formula & space group & system & lab value & theory & remark & calculated band gap [eV] \\
\hline
Cs$_{2}$PdBiSb & C2/m & 2 + 2 superlattice & - & r2SCAN & - & 0.9 \\
HfTiN & P2/m & - & - & PBEsol+DMFT & - & 0.0 \\
1T-CrTe$_{2}$ & - & - & - & LDA & - & 0.0 \\
NaTiS$_{2}$ & P$\bar{3}$m1 & - & - & HISS & - & 0.0 \\
rock-salt ZrC & - & - & - & rev-vdW-DF2 & - & 0.0 \\
CuInBr$_{4}$ & I$\bar{4}$ & - & - & DSH & - & 4.6 \\
HfSiO$_{4}$ & I4$_{1}$/amd & - & HfSiO4 (amorphous): band gap 6.0 eV & PBE0 & - & 8.0 \\
CoCu$_{2}$ & Cmcm & - & - & r2SCAN & - & 0.0 \\
ordered Pd$_{2}$Te$_{0.5}$S$_{0.5}$ & P$\bar{6}$m2 & 1 + 1 superlattice & - & HSE06 & - & 0.0 \\
Ni$_{2}$Au & P$\bar{3}$m1 & - & - & PBEsol & - & 0.0 \\
B1 PbS & - & - & band gap 0.42 eV (NaCl type) & HSE06 & - & 0.9 \\
AlAg & P$\bar{6}$m2 & 3 + 3 superlattice & - & HSE06 & - & 0.0 \\
CaCu2O3 & Pmmn & - & - & LDA+U & - & 0.0 \\
Al$_{2}$Si$_{2}$SbP & Pc & 2 + 2 superlattice & - & r2SCAN & - & 0.8 \\
VRu$_{3}$ & Pm$\bar{3}$m & - & - & AM05 & - & 0.0 \\
Pd$_{4}$Ag$_{2}$ZnHg & Pmma & 2 + 2 superlattice & - & HSE06 & - & 0.0 \\
LaLuV$_{2}$O$_{8}$ & P2/c & 2 + 2 superlattice & - & SCAN+rVV10 & - & 3.3 \\
InAl$_{2}$NP$_{2}$ & P3m1 & - & - & HSE06 & - & 0.8 \\
AlNbO$_{4}$ & Fd$\bar{3}$m & - & - & HSE06 & - & 6.1 \\
AlB2-type NbB2 & P6/mmm & - & band gap 0 eV (a metal, no gap) & HSEsol & - & 0.0 \\
Ni2BC & C2/m & 2 + 2 superlattice & - & PBEsol & - & 0.0 \\
ordered Hf$_{1.5}$Zr$_{1.5}$N & R$\bar{3}$ & 2 + 2 superlattice & - & r2SCAN & - & 0.0 \\
wurtzite InAs & - & - & InAs (wurtzite, P63mc): band gap 0.44 eV (nanostructure, 300 K, polarized photocurrent spectroscopy) & HSE06 & - & 0.4 \\
Lu2TaNbO8 & P-1 & 2 + 2 superlattice & - & HSE06 & - & 5.4 \\
Hf6SnGeN2 & Amm2 & 1 + 1 superlattice & - & PBEsol & - & 0.0 \\
Mg2PtCu3 & R-3m & - & - & HSE06 & - & 0.0 \\
PtGe$_{2}$ & Fm$\bar{3}$m & - & PtGe2 (Pnnm): band gap 0 eV (metallic, no gap) & PBEsol & - & 0.0 \\
FePdNi$_{4}$ & P$\bar{3}$m1 & 2 + 2 superlattice & - & PBEsol+DMFT & - & 0.0 \\
MnO$_{4}$W & Cmcm & - & - & PBEsol+DMFT & not the ground state & 3.4 \\
Ti$_{5}$Cr & P$\bar{6}$2m & - & - & PBEsol+DMFT & - & 0.0 \\
Ni$_{2}$Sn$_{3}$ & P$\bar{3}$m1 & - & - & HSE06 & - & 0.0 \\
Ba$_{2}$MgZnN & P4/mmm & - & - & BLYP+SOC & - & 0.0 \\